First-principles data

rutile SnO2 (space group P42/mnm)
functional: DFT-r2SCAN
κ_L along a at 300 K (BTE, r2SCAN): 39.25 W/(m K)
lattice contribution to the thermal conductivity along b at 300 K (Boltzmann transport, r2SCAN meta-GGA): 39.25 W/(m K)
κ_L along c at 300 K (r2SCAN-BTE): 59.83 W/(m K)
Λ at κ_cum/κ_L = 0.5 (r2SCAN phonon BTE, 300 K): 80.5 nm
isotope-pure κ_ph at T = 300 K, averaged over directions (BTE, r2SCAN): 48.73 W/(m K)
four-phonon contribution to the total scattering rate of heat-carrying phonons at 300 K (BTE, r2SCAN): 4.0 %
lab value: thermal conductivity = 55 W/(m K) (rutile, in the basal plane), thermal conductivity = 51.4 W/(m K) (tetragonal, single crystal, along c, 298 K, laser flash)

Zr2Se2S (space group R-3m)
functional: r2SCAN+rVV10
bulk modulus K: 49 GPa

ScAlCO (space group P63mc)
functional: derived from AMSET without the carriers' screening of phonons (r2SCAN's bands fitted to HSE06's, with spin-orbit coupling), and from the phonons' Boltzmann equation (r2SCAN)
peak n-type ZT at 600 K with the lattice thermal conductivity scaled from 300 K: 0.0794

MgCd2S3 (space group Cmc21)
functional: perturbation theory (r2SCAN)
ε_inf specified in the AMSET settings: 4.7

Gd2ZrO5 (space group Cmcm)
functional: Boltzmann equation in the hybrid HSE06
remark: without scattering by spins
κ_L anisotropy (max/min) at 300 K from the HSE06 phonon BTE: 1.61
HSE06-BTE phonon thermal conductivity at 300 K, minimised over all directions: 7.04 W/(m K)
average lattice thermal conductivity at 300 K (HSE06): 9.46 W/(m K)

Ti3NbC4 (space group Cmmm)
functional: isotropic Eliashberg theory in r2SCAN
isotropic Migdal–Eliashberg critical temperature: 0.9 K

LaHg2 (space group P6/mmm), (10-12) slab
functional: DFT-r2SCAN
work function φ: 3.11 eV

PrMgGa3 (space group Cmcm)
functional: DFT-r2SCAN
ρ_calc: 5.69 g/cc
energy relative to competing phases: 5 meV atom⁻¹
density of states at the Fermi level: 0.42 per eV per atom

BaGeSi3O9 (space group P-6c2)
functional: DFT-HSE06
computed E_g^dir: 6.22 eV
computed band gap with SOC: 6.00 eV

Sc2BiS (space group R-3m)
functional: isotropic Eliashberg theory in r2SCAN
isotropic Migdal–Eliashberg critical temperature: 1.3 K

ZrGe (space group Cmcm), spin-orbit: if heavy
functional: isotropic Eliashberg theory in r2SCAN
isotropic Eliashberg T_c (r2SCAN, SOC-corrected where applicable): 0.0 K

CaPo (space group Fm-3m), start: r²SCAN
functional: G₀W₀@r2SCAN
minimum over k of E_c(k) − E_v(k) in r2SCAN-based G0W0: 3.14 eV
energy of the minimum direct gap above E_g in r²SCAN-based G₀W₀: 0.28 eV

CuAuS (space group Cmcm)
functional: DFT-r2SCAN
bulk modulus K: 69 GPa

Y2Ir2In (space group Immm)
functional: r2SCAN, from the Fermi surface
average plasma frequency: 3.75 eV

KGaPH (space group P3m1)
functional: DFT-HSE06
computed VBM–CBM gap: 2.71 eV

γ-Sr2GeSe4
functional: r2SCAN+rVV10
V/N: 28.8 Å^3/atom
lab value: volume = 28.70 Å³/atom (diffraction)